DFT results

- monoclinic C6N4 (P21/c, monoclinic): PET-OMat-S+D3(BJ) (machine-learned potential) cell volume per atom 15.7 Å³ per atom
- tetragonal YZrPt2 (P4/mmm, tetragonal): SCAN+rVV10 cell volume per atom 19.6 Å³ per atom
- orthorhombic Ru2IrCo3Ni2 (Pmmm, orthorhombic), (001)-plane biaxial strain: -0.75%: GGA-PBEsol cell volume per atom 11.5 Å³ per atom
- orthorhombic MoSTe (Imma, orthorhombic): r²SCAN cell volume per atom 20.7 Å³ per atom
- TaWNb2Si4As4 (I4mm): PET-OMat-S (machine-learned potential) cell volume per atom 16.1 Å³ per atom
- tetragonal Pb2CuO2ClBr (I4mm, tetragonal): GAM cell volume per atom 21.4 Å³ per atom
- trigonal Al6P3AsSb2 (P3m1, trigonal): r²SCAN cell volume per atom 23.7 Å³ per atom
- orthorhombic NbV5 (Cmmm, orthorhombic), (001)-plane biaxial strain: -1%: GGA-PBEsol cell volume per atom 13.6 Å³ per atom
- rhombohedral Na2ZnSnCl6 (R3, rhombohedral): PET-OMat-S (machine-learned potential) cell volume per atom 26.0 Å³ per atom
- trigonal In2Al7 (P-31m, trigonal): SevenNet-0 (machine-learned potential) cell volume per atom 19.0 Å³ per atom
- TiPtNi2Al4 (R3m): GGA-PBEsol cell volume per atom 13.5 Å³ per atom
- NiAs-type BaO (P63/mmc, hexagonal), at p = 16 GPa: PET-OMAD-S (machine-learned potential) cell volume per atom 17.2 Å³ per atom
- orthorhombic Cr3Co13 (Amm2, orthorhombic): PET-OMat-S (machine-learned potential) cell volume per atom 10.8 Å³ per atom
- monoclinic Sc4AsSe4 (C2/m, monoclinic): GGA-PBEsol cell volume per atom 21.5 Å³ per atom
- hexagonal Zr6CrSb2 (P-62m, hexagonal), -1.5% uniaxial strain parallel to [1-100]: PET-OMat-S (machine-learned potential) cell volume per atom 21.5 Å³ per atom
- CdZn7O8 (P3m1), +1% biaxial strain in the (11-20) plane: GGA-PBEsol cell volume per atom 12.4 Å³ per atom
- AlGaN2 (R-3m): HSE cell volume per atom 8.8 Å³ per atom
- tetragonal PtTi4Al5 (P4/m, tetragonal): r2SCAN-L cell volume per atom 15.7 Å³ per atom
- G-phase MnAl12: SevenNet-l3i5 (machine-learned potential) cell volume per atom 16.1 Å³ per atom
- orthorhombic CaMgTa4O10 (Amm2, orthorhombic): r²SCAN cell volume per atom 14.9 Å³ per atom
- cubic Ca2BiTaO6 (Fm-3m, cubic): MACE-MPA-0 (machine-learned potential) cell volume per atom 15.7 Å³ per atom
- Cu3Al (P63/mmc), -2.25% biaxial strain in the (10-10) plane: r²SCAN cell volume per atom 11.8 Å³ per atom
- D03-ordered Fe3Al: LDA (remark: doubtful) cell volume per atom 10.6 Å³ per atom
- W2RuAg (P4/mmm): r2SCAN-L cell volume per atom 15.5 Å³ per atom
- ZnSiO3 ilmenite, +1.2% uniaxial strain parallel to [0001]: SOGGA cell volume per atom 9.1 Å³ per atom; vs experiment: unstrained ZnSiO3 (C2/c): volume 11.05 Å³/atom (diffraction)
- tetragonal Ta2CrRu (P4/mmm, tetragonal): vdW-DF cell volume per atom 15.8 Å³ per atom
- tetragonal Sr4CaZn (P4/mmm, tetragonal): r2SCAN-L cell volume per atom 43.5 Å³ per atom
- Li2HgSiS3Se (Cm), Cm order with 67% unlike pairs: GGA-PBEsol cell volume per atom 21.0 Å³ per atom
- Ni2Cu2InSn (P-6m2): GGA-PBEsol cell volume per atom 14.0 Å³ per atom
- monoclinic SnSbSe2 (P21/m, monoclinic), (001)-plane biaxial strain: -0.5%: SevenNet-l3i5 (machine-learned potential) cell volume per atom 28.7 Å³ per atom
- monoclinic C14H8S2 (P21/c, monoclinic), at p = 4 GPa: r2SCAN+D3(BJ) cell volume per atom 9.1 Å³ per atom
- monoclinic Ag2CaCl4 (C2/m, monoclinic): r²SCAN cell volume per atom 25.9 Å³ per atom